Calculated properties

At the PET-OMAD-S+D3(BJ) (machine-learned potential) level, 1T-SnS2 ((0001) plane strained biaxially by +1.6%) shows an atomic volume of 21.3 Å^3/atom.
At the CHGNet 0.3.0 (machine-learned potential) level, hexagonal Hf5ZrN6 (space group P-62m) (under uniaxial strain of +2.25% in the [0001] direction) shows an atomic volume of 11.8 Å^3/atom.
At the DFT (r2SCAN) level, CaO shows an atomic volume of 13.9 Å^3/atom. In the lab, CaO (Fm-3m) shows a volume of 13.92 Å³/atom (298 K, diffraction).
At the DFT (PBE) level, Nb4N5 (space group I4/m) shows an atomic volume of 11.3 Å^3/atom. When it is measured, the volume is 11.28 Å³/atom (diffraction).
At the GFN1-xTB (tight binding) level, monoclinic SnSi3CGe3 (space group Cm) ((100) plane strained biaxially by +0.5%) shows an atomic volume of 20.7 Å^3/atom.
According to DFT (PBEsol), orthorhombic WCo3 (space group Pmmm) (magnetic moments reversed on every other (110) plane) has an atomic volume of 11.4 Å^3/atom. Measurements on WCo3 (P63/mmc) find a volume of 11.69 Å³/atom (diffraction).
At the DFT (PBEsol) level, trigonal Eu3O2S (space group P-3m1) shows an atomic volume of 17.7 Å^3/atom.
According to DFT (PBE), La4CrGa6Ge6 (space group Im-3m) has an atomic volume of 20.9 Å^3/atom.
At the DFT (LDA) level, tetragonal CdAuSb (space group P4/nmm) (pressure: 3 GPa) shows an atomic volume of 22.9 Å^3/atom.
At the DFT (PBE) level, monoclinic ordered Mg0.5Zn0.5O (space group Pm) ((001) plane strained biaxially by -1%) shows an atomic volume of 9.8 Å^3/atom.
At the DFT (PBE) level, monoclinic ZrWGe2Si2 (space group C2) shows an atomic volume of 16.2 Å^3/atom.
According to GFN1-xTB (tight binding), rhombohedral ordered Ge2.5Si0.5C (space group R3m) ((0001) plane strained biaxially by -2%) has an atomic volume of 17.7 Å^3/atom.